1. YAgGa2Al (space group F222): vdW-DF3-opt2 V/N 19 Å^3/atom
2. Li2Na2ZrS3Se (space group P1): GGA-PBEsol (remark: doubtful: it relaxed to a cell whose proportions differ from the given one's by over 8%) V/N 25 Å^3/atom
3. trimanganese silicide (space group P4/mmm, no. 123): GGA-PBEsol V/N 11 Å^3/atom; vs measured: Mn3Si (Fm-3m): volume 11.71 Å³/atom (diffraction)
4. TaIr5 (space group Cmmm), +0.75% biaxial strain in the (001) plane: GGA-PBEsol V/N 15 Å^3/atom
5. B4P3Sb (space group P3m1, no. 156), +0.5% uniaxial strain along [1-100]: GGA-PBEsol V/N 13 Å^3/atom
6. CsLuScF7 (space group Amm2): r2SCAN meta-GGA V/N 16 Å^3/atom
7. Bi3AuCo (space group P2_1/m, no. 11): HSE06 hybrid DFT V/N 24 Å^3/atom
8. Sc2Ca2O5 (space group P4/mmm, no. 123): rigid-ion Morse (force field) V/N 14 Å^3/atom
9. ordered KTe0.5S1.5 (space group Cc, no. 9): r2SCAN meta-GGA V/N 32 Å^3/atom; vs measured: KTe0.5S1.5 (P21/c): volume 31.75 Å³/atom (293 K, diffraction)
10. Al3MgBa (space group I-4m2, no. 119), +1% uniaxial strain along [100]: PBEsol+D3(BJ) V/N 24 Å^3/atom
11. YHf2N3 (space group I4/mmm): rev-vdW-DF2 V/N 12 Å^3/atom
12. AuLiPd6Pt4 (space group I4/mmm, no. 139): r2SCAN+rVV10 V/N 15 Å^3/atom
13. OF2 (space group I41/amd), at 1 GPa: r2SCAN+D3(BJ) V/N 15 Å^3/atom
14. SnAu (space group P2_1/m, no. 11): PET-MAD-S 1.6 (machine-learned potential) V/N 22 Å^3/atom; vs measured: SnAu (P63/mmc): volume 22.35 Å³/atom (diffraction)
15. InAl3Sb4 (space group Amm2): MACE-MPA-0 (machine-learned potential) V/N 31 Å^3/atom
16. YNi2B2C (space group I4/mmm), +2.4% biaxial strain in the (100) plane: GGA-PBEsol V/N 11 Å^3/atom
17. Al2SSe2 (space group Cc, no. 9), +2% biaxial strain in the (010) plane: PET-MAD-S 1.6 (machine-learned potential) V/N 25 Å^3/atom
18. SnMgPAs (space group I2_12_12_1, no. 24): r2SCAN meta-GGA V/N 26 Å^3/atom
19. Ca4Ir2InGaN2 (space group I4/mmm): rMS-RPBEl V/N 20 Å^3/atom
20. ordered LaSc2In0.5Ga2.5 (space group I4/mmm, no. 139): PET-OMat-S (machine-learned potential) V/N 22 Å^3/atom
21. dicalcium aluminate (space group Fmmm, no. 69): SCAN+rVV10 V/N 11 Å^3/atom
22. InSH (space group P-6m2, no. 187): PET-OMAD-S (machine-learned potential) V/N 14 Å^3/atom
23. chalcopyrite SnMgP2, +2.4% uniaxial strain along [110]: SevenNet-l3i5 (machine-learned potential) V/N 26 Å^3/atom
24. HgRuSr2O6 (space group C2/m, no. 12): WC V/N 14 Å^3/atom